crystal, space group, case, observed, method, remark, result
YScInN3, C2/m, C2/m order with 71% unlike pairs, -, r2SCAN meta-GGA, -, a 10.43 Å; lattice parameter b 4.723 Å; cell parameter along the c axis 6.680 Å; density ρ 6.187 g/cm³; average nearest-neighbor distance ⟨d_NN⟩ 2.293 Å; angle β between the conventional lattice vectors a and c 108.6 degrees
TiSiO4, F-43m, -, -, revPBE, doubtful, reciprocal of the direction-averaged inverse hole effective mass 1.558 m_e
Be, No. 194, "(0001) biaxial strain, ε = +0.8%", "unstrained Be (P63/mmc): density 1847.7 kg/m³ (293 K); unstrained Be (hcp, P63/mmc): a = 2.27, c = 3.59 Å (298 K)", GGA-PBEsol, -, a 2.277 Å; cell parameter along the c axis 3.546 Å; density ρ 1.881 g/cm³; average nearest-neighbor distance ⟨d_NN⟩ 2.207 Å; shortest Be–neighbor distance in the first coordination shell 2.207 Å; maximum first-shell bond length around beryllium 2.277 Å
AlInN2, P3m1, -, -, GGA-PBEsol, -, density ρ 5.463 g/cm³; average nearest-neighbor distance ⟨d_NN⟩ 1.953 Å; a 3.307 Å; cell parameter along the c axis 5.449 Å; In-site bond length averaged over the 4 nearest neighbours 2.116 Å
Ni2GeSi, No. 26, "(001) biaxial strain, ε = +1.5%", -, GGA-PBE, doubtful: it includes the strain energy of another functional's geometry, E_strain -4.551 meV per atom
SrTaP2I, No. 46, -, -, PET-OMAD-S (machine-learned potential), -, minimum optical phonon frequency ω_min at the Γ point (imaginary modes negative) -59.31 cm⁻¹
Fe2MoO4, No. 74, -, -, PBE+U, -, "calculated band gap on the k-point mesh, which may exceed the true gap (0 if below 0.1 eV) 1.62 eV"
Ti2NbVN4, No. 160, "(10-10) biaxial strain, ε = +1.5%", -, GFN1-xTB (tight binding), -, atomic volume 8.4 A^3/atom
AlPN2, No. 187, -, -, PBEsol+D3(BJ), -, electronic density of states near the Fermi level (within about 0.2 eV) 0.371 states/eV per atom
MgZnTe2, No. 160, -, -, SevenNet-l3i5 (machine-learned potential), without LO-TO splitting, maximum zone-center phonon frequency (no LO-TO splitting) 242 cm⁻¹
SnGe3, No. 186, -, -, PET-OMat-S (machine-learned potential), -, atomic volume 27.1 A^3/atom
orthorhombic NiGe, No. 62, +2.4% uniaxial strain parallel to [100], -, GGA-PBEsol, -, electronic density of states near the Fermi level (within about 0.2 eV) 0.306 states/eV per atom; E_strain 3.337 meV per atom; σ_uniaxial (tensile > 0) 3.051 GPa
layered perovskite Li2La2Ti3O10, -, "(110) biaxial strain, ε = -2%", -, GGA-PBEsol, -, atomic volume 11.1 A^3/atom
rhombohedral KNbO3, R3m, -, -, GGA-PBEsol, -, E − E(Amm2) -0.24 meV per atom
cubic perovskite BaMoO3, Pm-3m, -2% biaxial strain in the (110) plane, -, rev-vdW-DF2, -, atomic volume 13.0 A^3/atom
Pb2SSe, No. 123, at 2 gigapascals, "PbS0.5Se0.5 (alloy, Fm-3m) at ambient pressure: band gap 0.33 eV (300 K)", GGA-PBEsol, -, calculated energy band gap 0.00 eV
NiIBr, -, "two-dimensional (2D) nanosheet, +2% in-plane biaxial strain", -, HSEsol, -, magnetic moment 0.67 μB per atom
CrMnP2S6, No. 5, "(001) biaxial strain, ε = +1.5%", -, DFT-LDA, -, calculated energy band gap 0.00 eV
LiSbSe2, No. 156, -, -, MACE-MPA-0 (machine-learned potential), -, formation energy from the elements -0.54 eV/atom
Pd2Ni2GeSi3, No. 6, -, -, SCAN, -, electronic density of states near the Fermi level (within about 0.2 eV) 0.308 states/eV per atom
Cd2HgTe3, No. 156, [1-100]–[11-20] shear strain: +2.25%, -, r2SCAN meta-GGA, -, average nearest-neighbor distance ⟨d_NN⟩ 2.837 Å; shortest Hg–neighbor distance in the first coordination shell 2.841 Å; maximum first-shell bond length around mercury 2.851 Å
ScPO4, I-4, +0.8% biaxial strain in the (001) plane, -, GGA-PBEsol, doubtful, electron effective mass 6.57 m_e
In3PAs2, No. 156, -, -, PBE+D3, -, formation energy from the elements -0.25 eV/atom
WS2, -, "sheet, +2% biaxial strain in its plane", -, GGA-PBEsol, -, ionization potential (IP) 5.70 eV
GaAlNP, No. 156, -2% uniaxial strain parallel to [11-20], -, GGA-PBE, doubtful: the cell isn't fully relaxed, atomic volume 15.9 A^3/atom
CuAu-I-type Ga2SbAs, -, -, -, r2SCAN meta-GGA, -, elastic Debye temperature θ_D 298.4 K
WMo3Te8, No. 44, "(001) biaxial strain, ε = -2.4%", -, optB88-vdW, -, electron effective mass 0.47 m_e
purple plague (AuAl2), Fm-3m, -0.5% uniaxial strain along [111], -, EAM (force field), -, minimum optical phonon frequency ω_min at the Γ point (imaginary modes negative) 163.0 cm⁻¹
Hf2W3N5, No. 166, -, -, r2SCAN meta-GGA, doubtful: it includes the strain energy of another functional's geometry, formation energy from the elements -0.66 eV/atom
Si3C, No. 115, "(001) biaxial strain, ε = +1.2%", -, SevenNet-0 (machine-learned potential), doubtful: it relaxed to a cell whose proportions differ from the given one's by over 8%, minimum optical phonon frequency ω_min at the Γ point (imaginary modes negative) 223.5 cm⁻¹
PtNi3GeSi3, No. 6, "ε = +3% along [001], all other strain components zero", -, GGA-PBE, -, average nearest-neighbor distance ⟨d_NN⟩ 2.360 Å; shortest Ge–neighbor distance in the first coordination shell 2.349 Å; maximum first-shell bond length around germanium 2.547 Å
hexagonal diamond Si, No. 194, +0.8% uniaxial strain parallel to [0001], -, GFN1-xTB (tight binding), -, minimum optical phonon frequency ω_min at the Γ point (imaginary modes negative) 92.95 cm⁻¹